Calculated properties

TaNb3N4 [C2/m] was studied in DFT (PBEsol), where its N(E) within ~0.4 eV of E$_{F}$ equals 0.206 states/eV per atom and its ΔE relative to the Pmm2 configuration equals -0.700 meV atom⁻¹. Within CHGNet 0.3.0 (machine-learned potential), ordered Na$_{0.5}$Li$_{0.5}$BaNb$_{2}$O$_{6}$ [I4/mmm] (under 3 GPa) is found to have an average volume per atom of 13 A^3/atom. Hf$_{3}$Nb$_{3}$Pt$_{2}$ [Pmm2] was studied in PET-OMat-S (machine-learned potential), where its bulk modulus B equals 168 GPa. Ti$_{4}$Ru$_{2}$Fe$_{4}$Ir$_{2}$Zn$_{3}$Ga [Fmm2] (under 4 GPa) was studied in r2SCAN meta-GGA, where its average volume per atom equals 13 A^3/atom. BaSrScFeO6 [F-43m] was studied in r²SCAN+rVV10 (remark: not the ground state), where its CBM effective mass equals 0.91 m₀. Within r2SCAN meta-GGA, Ni$_{3}$Au$_{2}$AgPb$_{2}$ [Amm2] is found to have a lattice parameter a of 4.027 Å, a lattice constant b of 6.794 Å, a lattice parameter c of 10.75 Å, a density ρ of 12.34 g/cm^3 and an average nearest-neighbor distance of 2.561 Å. Within r2SCAN meta-GGA, NaScAs$_{2}$O$_{7}$ [C2] (-1% (001) biaxial strain) is found to have a strain energy of 1.241 meV atom⁻¹ and an average in-plane stress (σ$_{xx}$ + σ$_{yy}$)/2 (tensile > 0) of -1.327 GPa. Within DFT (PBEsol), LaRuRhPt3 [Imma] (remark: without LO-TO splitting) is found to have a highest Γ-point phonon frequency of 259 cm^-1. CsRbLi$_{2}$SiO$_{4}$ [P$\bar{1}$] was studied in r2SCAN meta-GGA, where its hole effective mass (harmonic mean over directions) equals 3.967 m₀. Hf3PtSe8 [P1] (-1% biaxial strain in the (001) plane) was studied in r²SCAN+D3(BJ), where its strain energy equals 1.425 meV atom⁻¹ and its average in-plane stress (σ$_{xx}$ + σ$_{yy}$)/2 (tensile > 0) equals -0.876 GPa. MoZn [I4/mmm] was studied in DFT (PBEsol), where its N(E) within ~0.2 eV of E$_{F}$ equals 0.383 states/eV per atom. BaCuO$_{2}$ (barium cuprate) [Cmmm] ([010] axis strained by +1.6%, remaining dimensions unchanged) was studied in r²SCAN+rVV10, where its strain energy equals 3.097 meV atom⁻¹ and its axial stress under uniaxial loading (tensile positive) equals 4.063 GPa. Within HSE06 hybrid DFT, CdB$_{2}$O$_{4}$ (cadmium metaborate) [I4/m] (-2.4% uniaxial deformation along [001]) is found to have a CBM effective mass of 0.63 m₀. Within CHGNet 0.3.0 (machine-learned potential), CaAg2 [Imma] (+2% biaxial strain in the (001) plane) is found to have an average volume per atom of 24 A^3/atom. As measured, unstrained CaAg2 (Imma) has a volume of 23.05 Å³/atom (diffraction). Within AM05, monoclinic AlNbO4 [C2/m] (remark: doubtful) is found to have a hole effective mass (harmonic mean over directions) of 3.024 m₀. S$_{2}$I [C2/m] was studied in PBEsol+D3(BJ) (remark: doubtful: it includes the strain energy of another functional's geometry), where its E$_{form}$ equals -0.2 eV per atom. Mo$_{5}$Co [C2/m] was studied in DFT (PBEsol), where its E$_{form}$ equals 0.3 eV per atom. Zr$_{3}$Fe$_{2}$Cu [Cmmm] (+2% biaxial (001) strain at constant perpendicular cell length) was studied in r2SCAN meta-GGA, where its N(E) within ~0.2 eV of E$_{F}$ equals 0.605 states/eV per atom, its strain energy equals 13.71 meV atom⁻¹ and its average in-plane stress (σ$_{xx}$ + σ$_{yy}$)/2 (tensile > 0) equals 6.576 GPa. Within MACE-MPA-0 (machine-learned potential), CoRuP$_{2}$ [P2$_{1}$/m] is found to have a bulk modulus B of 174 GPa. C$_{46}$H$_{54}$Si$_{2}$ [P$\bar{1}$] was studied in r²SCAN+D3(BJ) (remark: doubtful: the cell isn't fully relaxed), where its average volume per atom equals 9 A^3/atom. Experimentally, it has a volume of 9.48 Å³/atom (123 K, diffraction). CaGa$_{2}$Bi$_{2}$ [P6$_{3}$/mmc] was studied in DFT (PBEsol), where its bulk modulus B equals 41 GPa. Within DFT-LDA, Mn$_{3}$Pt [Pm$\bar{3}$m] (ferromagnetic alignment) (remark: doubtful) is found to have a magnetic moment per atom of 0.2 μB per atom. Within DFT (PBEsol), FeCo$_{5}$Ga$_{2}$ [I4/mmm] (+1% uniaxial deformation along [100]) is found to have a lattice parameter c of 11.27 Å, a density ρ of 8.976 g/cm^3, an average nearest-neighbor distance of 2.431 Å, a minimum distance from Co to its nearest neighbors of 2.417 Å, a largest Co–ligand distance in the first coordination shell of 2.912 Å and a mean lateral strain ε$_{lat}$ of -0.316 %. Within rev-vdW-DF2, C$_{2}$HgN$_{2}$Te$_{2}$ [C2/m] is found to have a CBM effective mass of 0.53 m₀.